Calculations on 21H-silicon carbide (P3m1) (-3% biaxial strain in the (0001) plane) with EDIP (force field) yield a volume of 9.9 Å³/atom. Experimentally, unstrained SiC (27-layer polytype, R3m) has a volume of 10.34 Å³/atom (diffraction).
With HSE, we obtain for tetragonal ScSbTe (P4/nmm) a volume of 25.1 Å³/atom.
Calculations on hexagonal FeN$_{3}$O$_{3}$Br (P6$_{3}$mc) with r2SCAN+rVV10 yield a volume of 17.0 Å³/atom.
Calculations on monoclinic La$_{4}$Cd$_{4}$SiGe$_{3}$ (C2) with GGA-PBEsol yield a volume of 24.8 Å³/atom.
With LDA, we obtain for triclinic C$_{12}$H$_{4}$F$_{4}$Cl$_{2}$O$_{2}$ (P$\bar{1}$) a volume of 10.6 Å³/atom.
With CHGNet 0.3.0+D3(BJ) (machine-learned potential), we obtain for monoclinic RbSc$_{5}$Te$_{4}$Se$_{4}$ (Cm) (+3.6% biaxial strain in the (001) plane) a volume of 27.8 Å³/atom.
Calculations on hexagonal HfMo$_{6}$P$_{4}$ (P$\bar{6}$m2) (at 1.5 GPa) with HSEsol yield a volume of 14.2 Å³/atom.
Calculations on gamma-MoC (P-6m2) with BEEF-vdW yield a volume of 10.4 Å³/atom.